Calculations on Ta3Nb4CN6 (No. 156) with PBEsol yield an incompressibility of 339 GPa. Calculations on Pd3Bi (No. 51) with r2SCAN+SOC yield a DOS near EF (about ±0.4 eV) of 0.506 states/eV per atom. Calculations on SrTe (No. 194) with r²SCAN yield a calculated E_gap of 2.30 eV. In experiments on SrTe (Fm-3m), the smallest direct gap is 3.6 eV (optical spectroscopy). With r²SCAN, we obtain for Zr6FeGaSn (No. 174) a volumetric mass density of 7.088 g cm⁻³, a mean NN distance of 2.763 Å, a lattice parameter a of 7.946 Å, a lattice parameter c of 3.392 Å, an average bond length from Ga to its 11 closest atoms of 3.027 Å and an average bond length from Sn to its 11 closest atoms of 3.115 Å. With HSE06, we obtain for the (0 1 0) facet of Rb2CaZn2Se4 (No. 12) (6.2 Å film) a VBM depth below vacuum of 4.03 eV. With HSE06+D3(BJ), we obtain for the point defect v_Hf× (site 2 of 4) in Hf4ZrSe8Te2 (No. 156) (45-atom cell) a DOS near EF (about ±0.4 eV) of 0.091 states/eV per atom. Calculations on MnAg4Au4Cu2 (No. 8) with r²SCAN yield a DOS near EF (about ±0.4 eV) of 0.286 states/eV per atom, a spin polarization near the Fermi level of -7.31 %, a maximum local spin moment of 4.392 μ_B and an alloy formation enthalpy from the C2/m parent compounds MnAu8Cu2 and MnAg8Cu2 of -41.41 meV atom⁻¹. With LDA, we obtain for N substituting for O in a sheet of H2P2ZrO6 (1 in 18) (remark: doubtful) an E_vac − E_CBM of 5.76 eV. With r2SCAN+SOC, we obtain for NbPd14Au (No. 123) a DOS near EF (about ±0.4 eV) of 1.018 states/eV per atom. With PBEsol, we obtain for Fe3Co6NiPd5 (No. 8) a formation energy of 0.11 eV/atom. With PBEsol, we obtain for the (0 0 1) facet of ZrCo4P2 (No. 136) (5.2 Å film) a surface energy σ of 2.72 J m⁻². Calculations on the point defect Hf_Zr (site 2 of 2) in Zr2WMoS8 (No. 6) (1 in 8) with SevenNet-0 (machine-learned potential) (remark: doubtful: it includes the strain energy of another functional's geometry) yield an energy of substitution of -0.11 eV.